Computed values

Task: estimate the r2SCAN meta-GGA result for BaB2HfO6 in R-3.
Answer: C13 70.01 GPa, C33 89.82 GPa, C44 25.22 GPa, ν_VRH 0.310, aggregate compressional wave velocity V_P 5.367 km/s and transverse sound velocity v_t of the polycrystalline aggregate 2.817 km/s

Q: What does DFT (PBEsol) give for Au3VSSe3 in #160?
A: The C13 is 29.30 GPa, the C33 is 59.69 GPa, the C44 is 19.35 GPa, the ν_VRH is 0.308, the aggregate compressional wave velocity V_P is 2.842 km/s and the transverse sound velocity v_t of the polycrystalline aggregate is 1.497 km/s.

Task: estimate the DFT (PBEsol) result for TiHfCN in #123.
Answer: C13 107.2 GPa, C33 569.1 GPa, C44 173.6 GPa, ν_VRH 0.206, aggregate compressional wave velocity V_P 7.487 km/s and transverse sound velocity v_t of the polycrystalline aggregate 4.557 km/s
As measured, TiHfCN (alloy, Fm-3m) has a Poisson's ratio of 0.21 (sound velocity).

Task: estimate the r2SCAN meta-GGA result for KSnS2 in #166.
Answer: C13 30.42 GPa, C33 72.63 GPa, C44 26.24 GPa, ν_VRH 0.324, aggregate compressional wave velocity V_P 4.129 km/s and transverse sound velocity v_t of the polycrystalline aggregate 2.108 km/s